Calculated properties

DFT (LDA) predicts that Sr2SOCl2 in C2 (remark: doubtful) has a hole effective mass (harmonic mean over directions) of 1.764 m₀. DFT-HSE06 predicts that C₁₄H₁₂CoN₂O₁₀ in P1̄, triclinic (at 4 GPa) has a largest local magnetic moment (spin contribution) of 2.697 μ_B. DFT-PBEsol gives Ti₃Mo₂C₂N₃ in R3m, rhombohedral (at 4 GPa) a V/N of 9.6 Å³ per atom. MACE-MPA-0 (machine-learned potential) predicts that Hf₂V₃Cu in R3̄m, rhombohedral (remark: without LO-TO splitting) has a highest-frequency Γ mode without LO–TO splitting of 250 cm^-1. DFT-HSE06 gives Ir₃Se₂Te₄ in C2/m, monoclinic (+1.5% uniaxial strain along [100]) a DOS near EF (about ±0.2 eV) of 0.147 states/eV per atom. PET-OMat-S (machine-learned potential) gives La₆InGa₂ in P6̄2m, hexagonal a bulk modulus K of 39 GPa. MACE-MPA-0 (machine-learned potential) gives Nb₅B₆ in Cmmm, orthorhombic (+1% biaxial strain in the (001) plane) a ΔE vs. the undeformed cell of 4.124 meV/atom and a mean in-plane stress σ∥ (positive = tensile) of 5.981 GPa. DFT-PBEsol predicts that Mn₅Ga₂Si in I4/mmm, tetragonal (remark: doubtful) has a net spin moment of 0.00 μB per atom. DFT-r2SCAN predicts that RbMgAs in P4/nmm has a CBM effective mass of 0.16 m₀. TPSS predicts that Li₁₄P₂N₆O₃ in P3̄, trigonal (+1.2% biaxial strain in the (0001) plane) has a hole effective mass (harmonic mean over directions) of 2.486 m₀. SevenNet-0 (machine-learned potential) gives MoRh₆Ga in P4/mmm, tetragonal (+1.2% uniaxial strain along [100]) a V/N of 14.5 Å³ per atom. vdW-DF2 gives Nb3Ni2 in P63/mmc (+3.38% shear strain between [11-20] and [0001]) a DOS near EF (about ±0.2 eV) of 1.292 states/eV per atom. DFT-PBEsol gives rock-salt TiC in Fm-3m (-1% uniaxial strain along [110]) a V/N of 9.8 Å³ per atom. In experiments on unstrained TiC (Fm-3m), the volume is 10.13 Å³/atom (diffraction). PET-OMat-S (machine-learned potential) gives Sc₂S₃ in Fddd, orthorhombic a V/N of 21.5 Å³ per atom. r²SCAN+D3(BJ)-ATM gives C16H12S2 in P21 a theoretical bandgap energy of 2.88 eV. rVV10 gives InSe in C2/m (-1% biaxial strain in the (100) plane) (remark: doubtful: it relaxed to a cell whose proportions differ from the given one's by over 8%) a V/N of 27.5 Å³ per atom.